Simulation summary

1. tetragonal ordered CoGa₀.₇₅Al₀.₂₅ (P4/mmm, No. 123), (110)-oriented surface, film thickness 8.0 Å: r2SCAN workfunction 5.0 eV
2. rhombohedral Au₂Sn₃ (R3̄c, No. 167), (101̄1)-oriented surface, film thickness 11.7 Å: HSEsol+SOC theoretical band gap 0.0 eV
3. orthorhombic Pb₅Sn₃Te₈ (Cmmm, No. 65), Na_Pb (site 3 of 3), on 1 of 10 sublattice sites: r2SCAN (remark: doubtful: the cells may differ in a second way, such as a distortion that only some of them made, so their differences needn't come from the stated change) theoretical widest DOS gap near the Fermi level EF 0.329 eV, theoretical E_gap (HOMO-LUMO) 0.000 eV
4. Mg2Cd4Se5Te (Cm): MS0 (remark: doubtful: it includes the strain energy of another functional's geometry) formation enthalpy -0.8 eV per atom
5. HfCo₆Zn₅, (010)-oriented film, ~12 Å thick ({110} of the parent cubic lattice), outermost Zn replaced by In: PBEsol (remark: doubtful) spin polarization around the Fermi energy -13.83 %, maximum site-projected spin moment 0.095 μ_B
6. tetragonal Co₅Si (P4/mmm, No. 123), (110)-oriented surface, film thickness 3.6 Å: r2SCAN DOS within ~0.2 eV of EF 0.690 states/eV per atom, spin polarization around the Fermi energy -48.90 %, maximum site-projected spin moment 1.914 μ_B
7. MgAuCu2 (P4/mmm), neutral Mg-on-Au antisite, 32-atom cell: AM05 DOS within ~0.4 eV of EF 0.302 states/eV per atom
8. Hf2Ge (I4/mcm), Ta substituting for Hf, 1 in 16: rev-vdW-DF2 (remark: doubtful: it includes the strain energy of another functional's geometry) energy of substitution 0.5 eV
9. Cd2HgSSe2 (Cmc21): PBEsol (remark: without LO-TO splitting) ω_max(Γ) 271 cm^-1
10. Ti5TaAl6 (Cmmm), neutral Ti vacancy (next to 8 Al and 4 Ti), 36-atom cell: LDA DOS within ~0.4 eV of EF 0.836 states/eV per atom
11. fergusonite LaNbO4 (C2/c), Zn substituting for Nb, 1 in 4: HSE06 theoretical widest DOS gap near the Fermi level EF 2.633 eV, theoretical E_gap (HOMO-LUMO) 0.612 eV, net μ_spin per cell 3 μ_B, maximum site-projected spin moment 0.889 μ_B [measured: undoped LaNbO4 (monoclinic fergusonite, C2/c): band gap = 4.35 eV (powder, UV-vis diffuse reflectance)]
12. Pd2AuCu3 (P4/mmm), (110) surface, 8.6 Å film: SOGGA DOS within ~0.2 eV of EF 0.329 states/eV per atom
13. rhombohedral ScAl₂GaO₆ (R3, No. 146), Ge_Al (site 2 of 2), on 1 of 8 sublattice sites: r2SCAN energy of substitution 6.2 eV
14. cubic Ti₄Co₇Ge₆ (Im3̄m, No. 229), Sb_Ge, Sb doping level: 8.33%: HSE06 DOS within ~0.4 eV of EF 0.535 states/eV per atom
15. orthorhombic V₄WRu (Cmmm, No. 65), (100)-oriented surface, film thickness 4.2 Å: MACE-MPA-0 (machine-learned potential) specific surface energy 2.5 J m-2
16. La2Pd3Zn6 (P31m), neutral Zn interstitial, 33-atom cell, from the pure elements: r2SCAN defect formation energy 0.7 eV